DFT results

At the r2SCAN+rVV10 level, Hf2TiS5Se (space group Cm, #8) shows a formation energy of -1.7 eV per atom. According to PET-MAD-S 1.6 (machine-learned potential), Cu2CdSiSe2Te2 (space group C2, #5) has a formation energy of -0.3 eV per atom. According to r2SCAN+D3(BJ)-ATM, Rb2LaBiSe4 (space group P2/m, #10) has a formation energy of -1.5 eV per atom. According to r2SCAN, Sr2MnZnO2Te2 (space group Cm, #8) has a formation energy of -1.9 eV per atom. At the HSE06+D3(BJ) level, ordered Ba1.5Sr0.5TeBr2 (space group Pm, #6) shows a formation energy of -2.4 eV per atom. According to r2SCAN+SOC, Ba2LaAu (space group P4/mmm, #123) has a formation energy of -0.3 eV per atom. According to HSE06, TiNbMoSi5 (space group P4/mmm, #123) has a formation energy of 0.0 eV per atom. At the HSE06 level, La3CuSiSe7 (space group P63, #173) shows a formation energy of -1.7 eV per atom. At the r2SCAN+rVV10 level, NbMoTe4 (space group P-6m2, #187) shows a formation energy of -0.4 eV per atom. According to r2SCAN+rVV10, ordered HfS0.5SeTe0.5 (space group P3m1, #156) (remark: doubtful: it includes the strain energy of another functional's geometry) has a formation energy of -1.5 eV per atom. According to PET-OMat-S (machine-learned potential), ordered In0.4Al0.6P0.4Sb0.6 (space group R3m, #160) has a formation energy of -0.2 eV per atom. At the revTPSS level, ordered In0.5Al0.25Ga0.25Te (space group Cm, #8) (remark: doubtful: it includes the strain energy of another functional's geometry) shows a formation energy of -0.3 eV per atom. According to LDA, Hf2Ti2CN3 (space group Pmmm) (remark: doubtful: it includes the strain energy of another functional's geometry) has a formation energy of -1.9 eV per atom. According to HSE06, PtTe2 (space group I4/mmm) (remark: doubtful: it includes the strain energy of another functional's geometry) has a formation energy of 0.1 eV per atom. As measured, PtTe2 (P-3m1) has a formation enthalpy of -14 kcal/mol (298 K). According to PBEsol, MgBePH (space group P3m1, #156) has a formation energy of -0.3 eV per atom. At the PET-OMAD-S (machine-learned potential) level, SrAlGa4 (space group P6/mmm, #191) shows a formation energy of -0.3 eV per atom. At the PBEsol level, KSbS2 (space group P-3m1, #164) shows a formation energy of -0.7 eV per atom. At the MS0 level, Sc2GeTe (space group R3m, #160) shows a formation energy of -1.0 eV per atom. At the PET-OMAD-S (machine-learned potential) level, Li3AlP2 (space group Ibam, #72) shows a formation energy of -0.7 eV per atom. According to r2SCAN, In3GaPAs3 (space group Amm2) has a formation energy of -0.4 eV per atom. According to SOGGA11, M'-YTaO4 has a formation energy of -2.9 eV per atom. Measurements on it find a formation enthalpy of -2067 kJ/mol, or -3.571 eV/atom (M' monoclinic, powder, 298 K, oxide melt solution calorimetry with literature oxide enthalpies). According to LDA, Zr2ZnIn (space group I4/mmm) has a formation energy of -0.3 eV per atom. At the r2SCAN level, NbCu3 (space group Pm-3m) shows a formation energy of 0.4 eV per atom. At the PET-MAD-S 1.6 (machine-learned potential) level, SrLaAg2Pb2 (space group P-3m1) shows a formation energy of -0.6 eV per atom.